Simulation summary

Crystal	Space group	Case	Functional	Remark	Electron affinity [eV]	measured
sodium chloride	-	(110) surface, film thickness 16.1 Å	PBE+D3(BJ)	-	2.0	NaCl (Fm-3m): electron affinity 0.5 eV
AgHf₂N₃	R3̄m	(112̄0) surface, film thickness 6.5 Å	DFT (PBEsol)	-	2.7	-
InAl3N4	Cm	(010) surface, 8.0 Å film	DFT-LDA	-	4.2	-
InSb	-	(110) film, about 12 Å thick	HSE06@PBE	-	3.9	-
potassium hexafluorogermanate	P3̄m1	(101̄0) surface, film thickness 9.7 Å	DFT (PBEsol)	-	1.4	-
alpha-germanium selenide	Pnma	2D sheet, 4 monolayers	DFT-LDA	-	4.0	GeSe (Pnma): electron affinity 4.27 eV (ionisation energy less the band gap)
TiSi₃C₄	P3m1	(112̄0) surface, film thickness 7.8 Å	DFT (PBE)	-	3.9	-
lead bromide	Cmce	2D sheet, 4 monolayers	DFT-LDA	-	4.4	-
beta-Ga2O3	C2/m	(100) surface, 17.9 Å film	DFT (PBEsol)	-	4.9	electron affinity 4 eV (single crystal, (100) face, photoemission spectroscopy)
gadolinium vanadate	I4₁/amd	(110) surface, film thickness 5.1 Å	DFT (PBE)	-	4.5	-
thallium iodide	Cmcm	2D sheet, 4 monolayers	rev-vdW-DF2	-	3.2	TlI (Cmcm): electron affinity 3 eV
Cd₂Zn₂S₃Te	P3m1	(112̄0) surface, film thickness 8.1 Å	r2SCAN meta-GGA	-	3.7	-
InGaAlAs₃	Imm2	(100) surface, film thickness 8.3 Å	HSE06 hybrid DFT	-	3.7	-
Ga₂AlAs₂Sb	Pmn2₁	(100) surface, film thickness 8.2 Å	HSE06@PBE	-	3.8	-
Cd4SeTe3	R3m	(11-20) surface, 6.9 Å film	DFT (PBE)	-	4.0	-
In₂SeS	R3m	2D sheet, 1-layer-thick film	PBE0@PBE	doubtful	4.0	-
cesium hexachlorogermanate	-	(111)-oriented film, thickness ≈ 11 Å, Li substituted for the outermost Cs	DFT-LDA	-	6.1	-
Ga₂AlNP₂	P3m1	(112̄0) surface, film thickness 3.6 Å	WC	-	3.5	-
Mg₅ZnO₆	Cmmm	(010) surface, film thickness 6.3 Å	r2SCAN meta-GGA	-	1.7	-
Hf3S5Se	Cm	sheet, 1 layer	PBE+D3(BJ)	-	5.1	-
hawleyite (cadmium sulfide)	-	(110) surface, film thickness 12.4 Å	HSE06 hybrid DFT	-	4.0	CdS (P63mc): electron affinity 4.5 eV
α-tin monosulfide	-	2D sheet, 2 monolayers	DFT-LDA	-	3.7	SnS (Pnma): electron affinity 3.65 eV (single crystal, 300 K, XPS and IPES)
BiSbBr₆	R3	2D sheet, 1-layer-thick film	DFT-LDA	-	4.6	-
InGaAs2	P3m1	(11-20) surface, 6.2 Å film	r2SCAN meta-GGA	-	4.3	-